1. BaCa₂MgSnSiO₈ [No. 143]: rigid-ion Morse (force field) atomic volume 13.8 Å^3/atom
2. Zr₃Zn₄Si₂ [No. 189]: DFT-r2SCAN atomic volume 16.4 Å^3/atom
3. L12 PdCu₃ [No. 221]: r2SCAN+SOC atomic volume 12.4 Å^3/atom; vs experimental value: volume = 12.56 Å³/atom (diffraction)
4. Sn [Cmcm], +3% biaxial strain in the (001) plane: DFT-r2SCAN unit-cell parameter a 4.780 Å, b-axis lattice constant 13.29 Å, c 15.01 Å, density 4.961 g cm⁻³, mean nearest-neighbor separation 2.872 Å, minimum distance from Sn to its nearest neighbors 2.846 Å; vs experimental value: unstrained Sn (white tin (tetragonal), I41/amd): density = 7.31 g/cm³
5. MnN [No. 139], biaxially strained by +2% in the (001) plane: PET-OMat-S (machine-learned potential) atomic volume 8.7 Å^3/atom
6. Ta2SnS4Te2 [P3m1]: r2SCAN+D3(BJ) heat of formation -0.76 eV per atom
7. Co3AgAl4 [Im-3m]: EAM (force field) second-order elastic constant C11 18.09 GPa, second-order elastic constant C12 66.89 GPa, second-order elastic constant C44 42.49 GPa
8. Cs₃SO₄H [No. 215]: SevenNet-l3i5 (machine-learned potential) vL (polycrystal) 3.202 km s⁻¹, transverse wave speed cT in a polycrystalline solid 1.767 km s⁻¹, elastic-constant Debye temperature TD 202.2 K
9. Mg₃Zn₅S₆Te₂ [No. 156]: DFT-HSE06 theoretical band gap Eg 1.39 eV
10. YCuO₃ [No. 167], biaxially strained by -0.8% in the (0001) plane: DFT-HSE06 mean density of states in a window of roughly ±0.2 eV centred on EF 0.153 states/eV per atom, strain energy per atom 1.490 meV per atom, avg. in-plane stress (+ = tension) -2.898 GPa
11. CsSnI₂Br perovskite [No. 123]: MACE-MPA-0 (machine-learned potential) bulk modulus 18 GPa
12. Sc2SSe2 [R3m]: r2SCAN+D3(BJ) theoretical band gap Eg 1.77 eV
13. As3Cl14Br [I4/m]: r2SCAN+rVV10 theoretical band gap Eg 1.17 eV
14. C₁₈H₈N₄O₂ [No. 12], uniaxial strain ε = -2% along [100]: r2SCAN+D3(BJ)-ATM (remark: doubtful) hole conductivity effective mass (directional harmonic mean) 1.948 m₀
15. CaPdAl₆ [No. 123]: DFT-PBEsol heat of formation -0.38 eV per atom
16. Ga4AlBAs6 [P3m1]: DFT-PBEsol (remark: without LO-TO splitting) highest Γ-point phonon frequency 621 1/cm
17. C₁₅H₁₅N₃O₂ [No. 2], under an applied pressure of 3 GPa: rVV10 theoretical band gap Eg 1.13 eV
18. Nb₃Si₅C₈ [No. 156], under an applied pressure of 6 GPa: PET-OMat-S (machine-learned potential) atomic volume 11.6 Å^3/atom
19. YCuGeS₃ [No. 11]: DFT-PBEsol theoretical band gap Eg 1.05 eV
20. CoCu₅Pd₃ [No. 44]: PBEsol+DMFT max. long-lived d moment (PM state) 1.759 Bohr magnetons, maximum instantaneous local moment of a d shell 1.901 Bohr magnetons
21. PtNi2Si [I-4m2], on the lattice of PtNi2Ga: DFT-PBEsol net magnetization 0.00 Bohr magnetons per atom
22. TaWNiAl [No. 216]: r2SCAN+rVV10 theoretical band gap Eg 0.00 eV
23. C₇H₃IN₄ [No. 4]: BEEF-vdW hole conductivity effective mass (directional harmonic mean) 2.161 m₀
24. Ba2SrScO6 [Fm-3m], at 4 GPa: OFR2 atomic volume 15.8 Å^3/atom